formula & symmetry & system & theory & remark & result & experimental value \\
\hline
C1 N1 Th1 & C2/m, monoclinic & +2% (100) biaxial strain & r2SCAN meta-GGA & - & ε(0) 20.4 & - \\
Nb1 Pt2 Se6 & C2/m, monoclinic & - & PBE+D3(BJ) & - & calculated electronic band gap 0.00 eV & - \\
K4Cl3Br & Pmmm & -2.4% biaxial strain in the (010) plane & DFT-LDA & - & directional harmonic mean hole mass ⟨1/m_h*⟩⁻¹ 0.853 m₀; strain energy 5.316 meV atom⁻¹; half-trace of the in-plane stress tensor (compression negative) -1.441 GPa & - \\
Bi1 O6 Pb2 Ta1 & R-3, rhombohedral & - & r2SCAN meta-GGA & - & a-axis length 6.115 Å; lattice parameter c 14.01 Å; crystallographic density D_x 9.890 g/cc; average nearest-neighbor distance ⟨d_NN⟩ 2.150 Å & - \\
Hf2 S3 Se1 & P3m1, trigonal & at 2 GPa & PBE+D3(BJ) & - & effective mass of electrons 0.51 m₀ & - \\
PtIn2 & Fm-3m & - & DFT (PBE) & - & DOS within ~0.2 eV of E_F 0.401 states/eV per atom; Fermi-surface average of v_F 11.03 10⁵ m/s & - \\
MgZn2 & C2/m & - & DFT (PBE) & - & average volume per atom 16.9 Å^3/atom & MgZn2 (P63/mmc): volume = 16.23 Å³/atom (diffraction) \\
As2 Ba2 Sn1 & Cmc2_1, orthorhombic & - & MACE-MPA-0 (machine-learned potential) & - & lowest optical-branch frequency at the BZ center (negative for an imaginary mode) 35.02 1/cm & - \\
ZrTi & Pm-3m & at 5 GPa & DFT (PBE) & - & DOS within ~0.2 eV of E_F 2.003 states/eV per atom; Fermi-surface average of v_F 3.245 10⁵ m/s & - \\
La1 O6 Rb1 Zr2 & Amm2, orthorhombic & +2.4% (001) biaxial strain & DFT (PBE) & - & maximum first-shell Zr–neighbour separation r_max 2.176 Å; strain along the (001) plane normal -1.632 % & - \\
NaCl-type magnesium selenide & - & - & r2SCAN meta-GGA & - & calculated electronic band gap 2.46 eV & MgSe (zinc blende, F-43m): band gap = 4.05 eV (300 K) \\
PbGe7 & P3m1 & - & LAK & - & ΔH_f 0.12 eV per atom & - \\
LuNi2Si2 & I4/mmm & - & DFT (PBEsol) & - & average volume per atom 14.1 Å^3/atom & - \\
Br6 K3 P1 & Fm-3m, cubic & at 1 GPa & DFT (PBE) & - & a-axis length 11.15 Å; crystallographic density D_x 3.004 g/cc; average nearest-neighbor distance ⟨d_NN⟩ 2.881 Å; mean first-shell distance at the K site 3.765 Å & - \\
Hf1 O8 W3 & P2/m, monoclinic & - & DFT (PBEsol) & - & crystallographic density D_x 10.39 g/cc; average nearest-neighbor distance ⟨d_NN⟩ 1.984 Å; a-axis length 4.940 Å; length of lattice vector b 2.823 Å; lattice parameter c 9.837 Å; lattice angle β of the conventional cell 90.89 deg & - \\
Mn1 S2 Zn1 & Cm, monoclinic & +1% (001) biaxial strain & PET-OMat-S (machine-learned potential) & - & highest Gamma-point phonon wavenumber of the calculated cell 305.4 1/cm; strain energy 1.531 meV atom⁻¹; half-trace of the in-plane stress tensor (compression negative) 1.153 GPa & - \\
Hf2 O8 Si1 Zr1 & Pmm2, orthorhombic & - & revTPSS & doubtful: it includes the strain energy of another functional's geometry & ΔH_f -3.02 eV per atom & - \\
O5 Ta1 V1 & P2/m, monoclinic & (001) biaxial strain, ε_∥ = +3%, ε_⊥ = 0 & DFT (PBEsol) & - & strain energy 4.602 meV atom⁻¹; half-trace of the in-plane stress tensor (compression negative) 1.757 GPa & - \\
PbSi11 & P3m1 & - & DFT (PBEsol) & - & average volume per atom 21.3 Å^3/atom & - \\
Al2 La1 Lu1 O6 & I-42m, tetragonal & at 6 GPa & r²SCAN+D3(BJ) & - & calculated minimum vertical band gap 4.370 eV & - \\
Hf1 N5 Ti4 & Immm, orthorhombic & - & GFN1-xTB (tight binding) & - & average volume per atom 9.3 Å^3/atom & - \\
InGa2Sb3 & Cm & - & LAK & doubtful: it includes the strain energy of another functional's geometry & configurational energy relative to the ordered Cm structure containing 44% unlike pairs 1.250 meV atom⁻¹ & - \\
Hf2ZrC2N & P3m1 & +2.4% biaxial strain in the (0001) plane & SCAN & - & DOS within ~0.2 eV of E_F 0.166 states/eV per atom & - \\
Ba1 Hf1 N2 & R3m, rhombohedral & -1.2% (0001) biaxial strain & HSE06@PBE & - & calculated electronic band gap 2.82 eV & unstrained Ba1 Hf1 N2 (P4/nmm): band gap = 2.17 eV (polycrystal, optical absorption edge) \\